Calculated properties

Formula & Space group & Functional & Remark & Mean atomic volume [A^3/atom] & experiment \\
\hline
orthorhombic Hf₈TeSeS₂ & #44 & DFT-PBEsol & - & 20.2 & - \\
Mn3Fe4 & C2/m & SevenNet-l3i5 (machine-learned potential) & - & 11.2 & - \\
tetragonal Ag₂HgBr₄ (silver tetrabromomercurate) & #121 & hybrid DFT (HSE06) & - & 34.4 & - \\
monoclinic CoPt & #11 & EAM (force field) & - & 12.7 & CoPt (P4/mmm): volume = 13.34 Å³/atom (diffraction) \\
orthorhombic nickel germanide & - & SevenNet-l3i5 (machine-learned potential) & - & 13.6 & volume = 13.40 Å³/atom (diffraction) \\
Sr2MnO3F & P4/nmm & DFT-PBEsol & not the ground state & 13.6 & - \\
tetragonal Li₂CdSiS₄ & #82 & hybrid DFT (HSE06) & - & 20.9 & - \\
Be2SnGeP4 & I-4 & hybrid DFT (HSE06) & - & 18.5 & - \\
Mg8S3O2SeTe2 & Pmm2 & MACE-MPA-0 (machine-learned potential) & doubtful: it relaxed to a cell whose proportions differ from the given one's by over 8% & 22.6 & - \\
orthorhombic Nb₄Co₂Ag & #65 & r²SCAN+rVV10 & - & 15.3 & - \\
Heusler Mn₂VAl & - & PET-OMat-S (machine-learned potential) & - & 12.3 & - \\
orthorhombic CsRbNa₄As₂ & #25 & DFT (r2SCAN) & - & 32.8 & - \\